Simulation summary

Crystal  Symmetry  System  Functional  Remark  Result  measured
tetragonal bismuth oxybromide  -  V_Br^{0} center, 24-atom simulation cell  r2SCAN+D3(BJ)  -  average outward movement of the atoms coordinating the defect site -0.009 Å; largest host-atom relaxation distance 0.051 Å  -
Ti5Ta  No. 10  -  vdW-DF2  -  theoretical energy band gap 0.00 eV  -
ScPt2Zn  No. 139  Pt_Zn^{0} center, 32-atom simulation cell  HSE03  -  N(E) within ~0.4 eV of EF 0.245 states/eV per atom  -
titanium trisulfide  No. 11  Ge_S center (site 2 of 3), 1 out of 24  LDA  doubtful: it includes the strain energy of another functional's geometry  ΔE_sub 1.77 eV  -
TiVSi4  C2/m  (001) surface, 7.1 Å film  r2SCAN+rVV10  -  N(E) within ~0.2 eV of EF 0.358 states/eV per atom  -
La2CoZnBi  No. 123  -  optB88-vdW  -  N(E) within ~0.4 eV of EF 0.439 states/eV per atom  -
CoNi4Cu3  No. 156  -  PBEsol  -  average volume per atom 10.7 A^3/atom  -
titanite-type CaGe2O5  No. 15  As_Ge center (6-fold site), 1 out of 8  r2SCAN+D3(BJ)-ATM  -  ΔE_sub 3.27 eV  -
potassium chloride  -  -  LDA  -  polycrystalline longitudinal elastic wave velocity vl 4.259 km/s; transverse sound velocity vt of the polycrystalline aggregate 2.313 km/s; Debye temperature from elastic constants 252.9 K  longitudinal speed of sound 4.11 km/s (sylvite, polycrystal, pore-free evaporite rock, mean value), transverse speed of sound 2.187 km/s (rock salt, 295 K, Hill average from single-crystal elastic constants, ultrasonic pulse), Debye temperature 230 K (sylvite)
InGaBAs3  No. 44  Ge_As center (next to 2 B), 1 out of 15  r²SCAN  -  ΔE_sub 0.70 eV  -
VPt3(100) surface  No. 11  thickness t = 9.4 Å  r²SCAN  -  WF 5.36 eV  -
TaNb2Ge6(001) surface  No. 21  thickness t = 20.2 Å  PBEsol  -  WF 4.29 eV  -
ZrNiSi(001) surface  No. 139  thickness t = 12.9 Å  r²SCAN  -  WF 2.91 eV  -
Cs2RbAg3As2  R-3m  -  HSE06  -  theoretical energy band gap 2.06 eV  -
Ti3Rh2In3  No. 189  Ta_Ti center, 1 out of 9  PBEsol  -  N(E) within ~0.4 eV of EF 0.688 states/eV per atom  -
Sc3NiGa3Ge2(10-10) surface  No. 189  thickness t = 22.9 Å  PBEsol  -  theoretical energy band gap 0.00 eV  -
MoReS3Te  No. 31  atomically thin sheet, 4-layer stack  MS-B86bl  doubtful  WF 4.25 eV  -
Ba2SrSeO6(110) surface  No. 225  thickness t = 5.9 Å  HSE06  -  theoretical lowest direct bandgap 2.862 eV  -
In3GaAs3Sb  No. 160  -  r²SCAN  -  a-axis lattice constant 4.326 Å; unit cell dimension c 42.33 Å  -
Pd3Ag7  No. 2  Zn_Ag center (site 3 of 4), 1 out of 21  PBEsol  -  ΔE_sub -0.69 eV  -
Cs3K2LiBi2  No. 166  -  PBEsol  -  theoretical energy band gap 0.56 eV  -
SrNiH6(11-20) surface  No. 166  thickness t = 9.3 Å  r²SCAN  -  E_vac − E_CBM 3.46 eV  -
La3InO3  No. 12  -  r2SCAN+D3(BJ)-ATM  doubtful  N(E) within ~0.4 eV of EF 0.261 states/eV per atom  -
Cr2TiHf2N5  Imm2  -  PBEsol+DMFT  -  maximum long-time d-shell magnetic moment in the paramagnetic phase 2.546 μB; max. d-shell μ_inst 2.885 μB  -
LaZnHfAs3  No. 11  V_La^{0} center, relative to the pure elements, supercell of 24 atoms  optB88-vdW  doubtful: it includes the strain energy of another functional's geometry  formation energy E_f 5.04 eV  -
gallium vanadate  No. 12  -  r2SCAN+D3(BJ)-ATM  doubtful  electron effective mass 1.90 m₀  -
tin monosulfide  No. 87  -  MACE-MPA-0 (machine-learned potential)  -  ΔEf -0.37 eV/atom  SnS (Pnma): formation enthalpy -100 kJ/mol
A15 Cr3Pt  -  -  r²SCAN  -  N(E) within ~0.4 eV of EF 1.332 states/eV per atom  -
Sc3Cu(010) surface  No. 62  thickness t = 13.0 Å  r²SCAN  -  average nearest-neighbor distance 2.586 Å; film thickness measured between the outermost atomic centers 11.86 Å; minimum nearest-neighbour distance 2.548 Å  -
Mo3Ru2Ni(11-20) surface  No. 187  thickness t = 8.2 Å  r²SCAN  -  average nearest-neighbor distance 2.520 Å; film thickness measured between the outermost atomic centers 6.647 Å; minimum nearest-neighbour distance 2.326 Å  -
Ba3SiO  Pnma  (001) surface, 14.8 Å film  r²SCAN  -  surface energy per unit area 0.48 J/m^2  -
Y6CoNiTe2  No. 6  -  HSE12s  -  average volume per atom 26.2 A^3/atom  -